* CdGa3O12Sc3Zn2 [No. 8], uniaxial strain ∥ [010]: -3%: GGA-PBEsol lattice constant a 5.792 Å, unit-cell edge length b 9.607 Å, lattice constant c 8.873 Å, mass per unit volume 5.378 g cm⁻³, average nearest-neighbour interatomic distance 1.972 Å, shortest bond length from Zn to its first coordination sphere 1.939 Å
* GeN4Si2 [No. 74], +1.6% biaxial strain in (001), no Poisson relaxation: GFN1-xTB (tight binding) electron band mass 0.36 m_e
* NiZnSn2 intermetallic [No. 164]: SevenNet-l3i5 (machine-learned potential) formation energy -0.18 eV atom⁻¹
* CaZn3O4 (calcium zinc oxide) [No. 38], biaxially strained by +1% in the (010) plane: GGA-PBEsol atomic volume 13.7 Å^3/atom
* InGaAlSb3 (indium gallium aluminum antimonide) [No. 156]: LAK formation energy -0.27 eV atom⁻¹
* ordered Sn0.5Ge0.5O2 [No. 164], biaxially strained by -2% in the (0001) plane: DFT-LDA elastic strain energy 12.97 meV atom⁻¹, avg. in-plane stress (+ = tension) -8.888 GPa
* MgHgZn6S8 [P3m1]: DFT-LDA reciprocal of the direction-averaged inverse hole effective mass 0.494 m_e
* gamma-TeO2 [P212121], +2.4% uniaxial strain along [100]: GGA-PBE atomic volume 17.2 Å^3/atom; vs experiment: unstrained TeO2 (P212121): volume 15.23 Å³/atom (diffraction)
* ZrPtS2Se2 [P3m1]: r2SCAN+D3(BJ) atomic volume 22.0 Å^3/atom
* HfSnO4 (hafnium tin oxide) [No. 115]: PBE0@PBE calculated smallest direct gap 4.120 eV
* ordered AlP0.75As0.25 [No. 8], uniaxial strain ∥ [010]: -3.6%: GGA-PBE reciprocal of the direction-averaged inverse hole effective mass 0.319 m_e, elastic strain energy 11.12 meV atom⁻¹, uniaxial normal stress (compression negative) -4.632 GPa
* ordered VS0.5Se1.5 [No. 156], in the Nb2SSe3 lattice: HSE calculated energy gap 0.00 eV
* AgCu7O4 (silver copper oxide) [No. 12]: PBE+D3(BJ) (remark: doubtful: it includes the strain energy of another functional's geometry) formation energy -0.29 eV atom⁻¹
* ordered AlP0.2As0.4Sb0.4 [No. 8]: DFT-LDA reciprocal of the direction-averaged inverse hole effective mass 0.324 m_e
* BaCa4Si3 (barium calcium silicide) [No. 123]: DFT-LDA (remark: doubtful: it includes the strain energy of another functional's geometry) formation energy -0.43 eV atom⁻¹
* WSe3 (tungsten selenide) [No. 113]: r²SCAN formation energy -0.08 eV atom⁻¹
* Au2AgGe (gold silver germanide) [No. 38]: GGA-PBEsol atomic volume 17.1 Å^3/atom
* LaAgSeTe [R3m]: PBE+D3(BJ) (remark: doubtful: the cell's symmetry or starting geometry may have kept it from a lower structure) formation energy -1.08 eV atom⁻¹
* ordered Cd0.5Hg0.5I2 [No. 115], biaxially strained by -0.75% in the (001) plane: PBE+D3(BJ) atomic volume 40.1 Å^3/atom
* In3P2Sb [No. 156]: PET-OMAD-S (machine-learned potential) VRH shear modulus G 24.25 GPa, polycrystalline Young's modulus (Hill) 63.21 GPa, elastic modulus C11 86.93 GPa, elastic modulus C12 37.50 GPa, elastic modulus C13 32.14 GPa, elastic modulus C33 106.1 GPa
* IrCo7Si4 [Pmm2]: WC calculated energy gap 0.00 eV
* GaSi [No. 119]: GGA-PBE atomic volume 17.4 Å^3/atom
* GeO6Zr2 [No. 5]: HSE calculated smallest direct gap 6.201 eV
* ZrWO2 [P-6], at 4 GPa: GGA-PBE atomic volume 11.9 Å^3/atom
* ordered Mg0.5Zn0.5Ga2O4 [No. 216], in the MgZnAl4O8 lattice: GGA-PBEsol average nearest-neighbour interatomic distance 1.910 Å, average Ga-site bond length (6 nearest neighbors) 1.948 Å
* NdFe4C4 (neodymium iron carbide) [No. 86]: GGA-PBE (remark: 4f levels left out) calculated E_CBM − E_VBM over the mesh k-points only (may exceed the true Eg, taken as 0 if below 0.1 eV) 0.00 eV
* hexagonal CW [No. 187]: DFT-LDA electronic density of states near the Fermi level (within about 0.2 eV) 0.147 states/eV per atom, Drude ħω_p (rms average over x, y and z) 3.357 eV, Drude plasma frequency for light polarized in the basal plane 3.402 eV, Drude ħω_p (c-axis component) 3.266 eV, orientation-averaged ρλ product 24.28 10⁻¹⁶ Ω m², ρ0λ within the basal plane 22.99 10⁻¹⁶ Ω m²
* BiGe2Sb3Te8 [No. 8], at a pressure of 2 GPa: r²SCAN atomic volume 29.5 Å^3/atom
* Cs2LiLuCl6 (cesium lithium lutetium chloride) [No. 166]: DFT-LDA calculated smallest direct gap 5.038 eV
* ordered W0.5Mo0.5O3 [No. 26], biaxially strained by +0.5% in the (001) plane: vdW-DF-C09 electron band mass 0.83 m_e
* C3Ge2Si5 [No. 44]: PET-MAD-S 1.6 (machine-learned potential) (remark: without LO-TO splitting) maximum zone-center phonon frequency (no LO-TO splitting) 816 cm-1
* InSe (indium selenide), 2D form: HSE IP 6.46 eV